Calculated properties

* MoReRuB in Amm2, no. 38: DFT (r2SCAN) computed band gap 0.00 eV
* Zr2RuPtSb2 in Pmc21: hybrid DFT (HSE06) computed band gap 0.00 eV
* CaCuOBr in R-3m, no. 166: hybrid DFT (HSE06) computed band gap 3.44 eV
* YTh2SiN5 in P4/ncc: DD-r2SCANH with spin-orbit coupling computed band gap 3.25 eV
* SrGaGe2 in P-3m1, no. 164: DFT (r2SCAN) computed band gap 0.00 eV
* K2FeF5 in C2/m, no. 12: DFT (r2SCAN) computed band gap 2.85 eV
* AgMnSnS4 in Imma, no. 74: DFT (r2SCAN) computed band gap 0.19 eV
* Tl4WO5 in P2_1, no. 4: hybrid DFT (HSE06) computed band gap 2.71 eV
* zircon-type ZrSiO4: DFT-PBE computed band gap 4.59 eV [lab value: band gap = 7.1 eV (estimate from synchrotron-excited luminescence spectra)]
* NH4FeF3 in P-4m2: r2SCAN+rVV10 computed band gap 1.40 eV
* TlSc2AsSe2 in P-3m1: hybrid DFT (HSE06) computed band gap 0.28 eV
* La2Ni11Al6 in R-3m, no. 166: DFT (r2SCAN) computed band gap 0.00 eV
* Sr2CoMoO6 in Fm-3m: r2SCAN+U computed band gap 1.71 eV
* RhPt2 in Pnma, no. 62: DFT (r2SCAN) computed band gap 0.00 eV
* Na2PtH4 in I4/mmm, no. 139: DD-RSH-CAM with spin-orbit coupling computed band gap 4.56 eV
* RbCr3As3 in P2_1/m, no. 11: hybrid DFT (HSE06) computed band gap 0.00 eV